LaYFe2CSi2 (space group No. 8), uniaxially strained by +1.2% along [010] / HSE03 / volume 16.3 Å³/atom
Hf2InTe4 (space group No. 10), uniaxially strained by +2% along [010] / SevenNet-l3i5 (machine-learned potential) / volume 35.1 Å³/atom
Au2Cu3 (space group No. 43) / EAM (force field) / volume 14.0 Å³/atom
Cu2InGaTe4 (space group Pmm2) / PET-OMat-S (machine-learned potential) / volume 29.7 Å³/atom
C4H5N3O2 (space group No. 1) / HSE06+D3 / volume 9.6 Å³/atom; vs expt.: volume 9.69 Å³/atom (105 K, diffraction)
NaBrF2 (space group No. 166), P = 10 GPa / PET-MAD-S 1.6 (machine-learned potential) / volume 14.6 Å³/atom
Ru2Ni3Ag3 (space group No. 25) / GGA-PBEsol / volume 13.7 Å³/atom
BaSrGa2F10 (space group No. 5) / PET-MAD-S 1.6 (machine-learned potential) / volume 15.9 Å³/atom
Ni2Cu2InSb (space group No. 187) / PET-OMat-S (machine-learned potential) / volume 14.8 Å³/atom
spinel ZnGa2O4 (space group Fd-3m), +1% biaxial strain in the (001) plane / PET-OMAD-S (machine-learned potential) / volume 10.5 Å³/atom
VTi2SiC4 (space group No. 156) / GGA-PBEsol / volume 11.8 Å³/atom
Ge3Cl2Br4 (space group No. 164), +3.6% equibiaxial strain in (0001) / r2SCAN+rVV10 / volume 28.8 Å³/atom
TaNb6MoC4 (space group P3m1) / GGA-PBEsol / volume 13.6 Å³/atom
TiMoCN (space group No. 160), P = 9 GPa / GGA-PBEsol / volume 9.5 Å³/atom
Li10SiP2Se12 (space group No. 105), uniaxially strained by +0.5% along [100] / r²SCAN / volume 22.5 Å³/atom
HfSi6CGe6 (space group No. 8) / PET-OMAD-S (machine-learned potential) / volume 18.9 Å³/atom
TaMoRh8 (space group No. 65) / HSE / volume 14.1 Å³/atom
Mo2NiPt (space group No. 25), P = 6 GPa / SevenNet-0 (machine-learned potential) / volume 14.2 Å³/atom
Ga5AlB2N8 (space group No. 156), P = 12 GPa / r²SCAN / volume 9.5 Å³/atom
Mg2Cd2S3Se (space group No. 166) / GGA-PBEsol / volume 19.3 Å³/atom
Mg2Si (space group Pnma) / PET-OMat-S (machine-learned potential) / volume 19.8 Å³/atom; vs expt.: Mg2Si (Fm-3m): volume 21.22 Å³/atom (diffraction)
vanadium monosulfide (space group No. 225) / r²SCAN (remark: not the ground state) / volume 17.0 Å³/atom; vs expt.: VS (P63/mmc): volume 14.21 Å³/atom (diffraction)
Sr4TiCoO8 (space group Cmmm), at 8 GPa / MACE-MPA-0 (machine-learned potential) / volume 12.7 Å³/atom
Mn3SeO8 (space group No. 3) / r²SCAN (remark: not the ground state) / volume 9.7 Å³/atom
Sn2PtSe6 (space group No. 164) / vdW-DF-C09 (remark: doubtful: it relaxed to a cell whose proportions differ from the given one's by over 8%) / volume 23.6 Å³/atom
CaYPd2As2 (space group P-3m1) / optB88-vdW / volume 21.1 Å³/atom
RhNi3Cu4 (space group No. 139), P = 15 GPa / GGA-PBEsol / volume 10.6 Å³/atom
Co2CuSi2 (space group No. 160) / PET-OMat-S (machine-learned potential) / volume 11.2 Å³/atom
FeCo4Pt (space group No. 191) / PET-OMat-S (machine-learned potential) / volume 12.0 Å³/atom
Ca2TeF2 (space group No. 164) / SevenNet-l3i5 (machine-learned potential) / volume 21.9 Å³/atom
Y2Co3NiSi4 (space group No. 21) / GGA-PBEsol / volume 14.3 Å³/atom
ordered chalcopyrite zinc tin phosphide / r²SCAN / volume 22.6 Å³/atom